Simulation summary

monoclinic HfZrO4 (HZO) (space group P2_1), (100) facet, slab thickness = 10.1 Å by HSE06@PBE -> calculated VBM–CBM gap 5.18 eV
trigonal HgCd2S2Te (space group P3m1), (11-20) facet, slab thickness = 8.6 Å by r2SCAN -> surface energy γ 0.24 J m⁻²
orthorhombic Sn2Nb (space group Fddd), (010) facet, slab thickness = 7.4 Å by r2SCAN -> work function φ 4.12 eV
rock-salt sodium bromide (space group Fm-3m) by HSE06@PBE -> calculated VBM–CBM gap 5.34 eV [measured: band gap = 7.1 eV]
ScBiSb2Te6, sheet by PBEsol -> calculated largest E_g near the Fermi energy 0.840 eV, calculated energy of the lowest unoccupied state relative to the highest occupied state 0.840 eV
LaYO3 (lanthanum yttrium oxide), (010)-oriented film, slab thickness of about 8 Å, surface indexed in the ordered cell by HSE06@PBE -> electron affinity 1.11 eV
HfZrTiSnS8, sheet by PBE -> valence band maximum below the vacuum level 6.40 eV
tetragonal Al2GaP3 (space group I-4m2), (100) facet, slab thickness = 5.8 Å by PBEsol -> calculated E_g (direct) 0.573 eV